First-principles data

MACE-MPA-0 (machine-learned potential) predicts that TaTi₂NbO₈ [Pmmm] has a volume per atom of 11.5 A^3/atom.
PET-OMat-S (machine-learned potential) gives Ga3P2As [Cm] a volume per atom of 21.8 A^3/atom.
EAM (force field) predicts that TiTa₂Al₉ [Fmmm] has a volume per atom of 17.3 A^3/atom.
PBEsol gives hexagonal sodium bismuthide [P6₃/mmc] a volume per atom of 30.5 A^3/atom.
CHGNet 0.3.0 (machine-learned potential) predicts that CoNi [Fd-3m] has a volume per atom of 10.8 A^3/atom.
MACE-MPA-0+D3(BJ) (machine-learned potential) gives CdZnTe₂ [P-4m2] a volume per atom of 31.7 A^3/atom.
MACE-MPA-0 (machine-learned potential) gives MgZn4CdO6 [P3m1] a volume per atom of 13.1 A^3/atom.
PET-OMAD-S+D3(BJ) (machine-learned potential) predicts that Hf₂ZrS₆ [C2/m] has a volume per atom of 20.3 A^3/atom.
PBE predicts that Al4PSb3 [Cm] has a volume per atom of 27.6 A^3/atom.
PBE+D3(BJ) predicts that CuSnO2 [P4mm] has a volume per atom of 15.3 A^3/atom.
PET-OMat-S (machine-learned potential) predicts that Cs₂PbGeBr₆ [Fm-3m] has a volume per atom of 39.2 A^3/atom.
PBE gives alpha-lithium aluminum oxide [R-3m] a volume per atom of 8.3 A^3/atom. When LiAlO2 (P41212) is measured, the volume is 10.52 Å³/atom (diffraction).
PET-OMat-S (machine-learned potential) predicts that Zn₄CdS₃Se₂ [Cm] has a volume per atom of 22.6 A^3/atom.
r2SCAN gives In₄GaP₅ [R3m] a volume per atom of 24.7 A^3/atom.
PBEsol predicts that Ta₅VN₆ [P-6] has a volume per atom of 10.9 A^3/atom.
MACE-MPA-0 (machine-learned potential) gives Y₂Lu₂O₃S₃ [Pm] a volume per atom of 19.0 A^3/atom.
PBEsol predicts that aluminum diboride [P6/mmm] has a volume per atom of 8.5 A^3/atom.
PBE predicts that ScGaTa₂O₈ [Cm] has a volume per atom of 13.1 A^3/atom.
PBE gives platinum diantimonide [P-3m1] a volume per atom of 24.6 A^3/atom. Experiment gives PtSb2 (Pa-3) a volume of 22.28 Å³/atom (diffraction).
SevenNet-0 (machine-learned potential) predicts that thallium pyrovanadate [P-3m1] has a volume per atom of 19.9 A^3/atom. As measured, it has a volume of 18.17 Å³/atom (293 K, diffraction).
PBEsol gives TaNb₃ [Fm-3m] a volume per atom of 17.5 A^3/atom.
PBEsol predicts that CoNiCu [P3m1] has a volume per atom of 10.7 A^3/atom.
PBE gives iron(II) oxide [Fm-3m] a volume per atom of 10.0 A^3/atom. In the lab, it shows a volume of 10.12 Å³/atom (298 K, diffraction).
PBEsol gives CdHgTe₂ [P-4m2] a volume per atom of 34.4 A^3/atom.
PET-OMAD-S (machine-learned potential) predicts that In₄AlAs₄Sb [I-4] has a volume per atom of 28.1 A^3/atom.
PBE+D3(BJ) gives Cd₂TeSe [P-4m2] a volume per atom of 32.0 A^3/atom.
PBE gives MgCdZn₂SeTe₃ [Pm] a volume per atom of 30.7 A^3/atom.
SCAN predicts that zinc-blende aluminum arsenide [F-43m] has a volume per atom of 22.8 A^3/atom. As measured, it has a volume of 22.67 Å³/atom (diffraction).
PBEsol predicts that Ce2IrFeSi2 [P-4m2] has a volume per atom of 18.4 A^3/atom.
PBEsol gives BaSr₃S₆ [Imm2] a volume per atom of 25.2 A^3/atom.
r2SCAN predicts that Ta₃NbC₃ [Cm] has a volume per atom of 12.4 A^3/atom.
r2SCAN predicts that zinc-blende SiGe [F-43m] has a volume per atom of 21.3 A^3/atom.